DFT results

ZnMgSi₂S₆ (P1), superlattice, 1/1 stacking by HSE06@PBE => calculated band gap 3.65 eV
GeSc₂Se₂Te₂, atomically thin sheet by HSE06 hybrid DFT => calculated band gap 0.56 eV
AgK₂As (Cmcm) by HSE06 hybrid DFT => calculated band gap 1.64 eV
ScGaS3, sheet by HSE06 hybrid DFT => calculated band gap 2.07 eV
ferroelectric lithium niobate by r2SCAN meta-GGA => calculated band gap 3.95 eV; vs measured: band gap = 4.2 eV (trigonal, single crystal)
SnZn₂Ru₄Ge (P4/mmm), superlattice, 2/2 stacking by optB88-vdW => calculated band gap 0.00 eV
LuLaGeI₂, atomically thin sheet, parallel-stacked bilayer, I on top of I by HSE06 hybrid DFT (remark: doubtful: the run may have ended in a false, metastable or unconverged electronic or spin state) => calculated band gap 0.21 eV
GaAlN₂ (P3m1), superlattice, 1/1 stacking by PBE0@PBE => calculated band gap 4.88 eV
MgSn2I3Br3 (P31m), 1 + 1 superlattice by PBEsol+D3(BJ) => calculated band gap 1.46 eV
CoFeB₂ (Pmn2₁) by GGA-PBE => calculated band gap 0.00 eV
ZnCdO₂ (Pmc2₁) by HSE06 hybrid DFT => calculated band gap 1.57 eV
GeSiO₄ (Pmn2₁) by GGA-PBE => calculated band gap 3.00 eV
AlInP₂ (Pmc2₁) by TASK => calculated band gap 2.27 eV; vs measured: In0.5Al0.5P (zincblende random alloy, F-43m): smallest direct gap = 2.6 eV (film, low-temperature optical absorption)
MoSSe, atomically thin sheet, bilayer, one layer rotated by 180°, S at the hollow site by PBE+D3(BJ) => calculated band gap 0.90 eV
WTiZrN₃ (P3m1) by r2SCAN meta-GGA => calculated band gap 0.00 eV
AuAg₂As (Cmcm) by GGA-PBE => calculated band gap 0.00 eV
CuCo (P-3m1) by GGA-PBE => calculated band gap 0.00 eV
Nb₂Y₂N₄SeS (P-6m2), superlattice, 1/1 stacking by r2SCAN meta-GGA => calculated band gap 0.00 eV
alpha-scandium by DFT-LDA => calculated band gap 0.00 eV; vs measured: band gap = 0 eV (a metal, no gap)
BAlAs2 (P3m1) by WC => calculated band gap 0.15 eV
ScLa₃ (Imm2) by r2SCAN+SOC => calculated band gap 0.00 eV
PtSe2, sheet, two layers, turned 180°, Se over a deeper Se by HSEsol => calculated band gap 1.00 eV
GaAlIn₄N₆ (Pm), superlattice, 1/1 stacking by GGA-PBEsol (remark: doubtful: the gap is so narrow that the bands may be crossed or inverted) => calculated band gap 0.13 eV
1T-hafnium diselenide (P-3m1) by GW (G0W0@PBE) => calculated band gap 0.85 eV; vs measured: band gap = 1.13 eV (n-type)